{"formula": "SrNbO3", "sg": "Pm-3m, No. 221", "case": "at the lattice parameters of SrTiO3", "xc": "PBE", "mean density of states in a window of roughly ±0.2 eV centred on EF [states/eV per atom]": 0.217}
{"formula": "TaWS3Te", "sg": "P3m1", "xc": "r2SCAN+D3(BJ)-ATM", "E_f [eV per atom]": -0.88}
{"formula": "VSi2", "sg": "I4/mmm, No. 139", "xc": "SCAN", "mean density of states in a window of roughly ±0.2 eV centred on EF [states/eV per atom]": 0.391}
{"formula": "sulvanite-type Cu3TaSe4", "sg": "P-43m", "xc": "PBEsol", "calculated minimum direct band gap [eV]": 2.006}
{"formula": "GeTe", "case": "nanosheet, -1% in-plane biaxial strain", "xc": "PBE+SOC", "CBM depth below vacuum [eV]": 3.41}
{"formula": "ZrS2", "case": "nanosheet, uniaxially strained by +1.5% along a shortest lattice vector", "xc": "SCAN", "VBM depth below vacuum [eV]": 6.82}
{"formula": "ZrTiO4", "sg": "P21212, No. 18", "experiment": "ZrTiO4 (alloy, Pbcn): band gap = 3.65 eV (diffuse reflectance at room temperature)", "xc": "r2SCAN", "calculated band gap Eg [eV]": 3.15}
{"formula": "Pb3Se2Te", "sg": "P-3m1, No. 164", "case": "(0001)-plane biaxial strain: +0.75%", "xc": "PW91", "total energy per atom referenced to zero strain [meV/atom]": 0.712, "mean biaxial stress (tension positive) [GPa]": 0.488}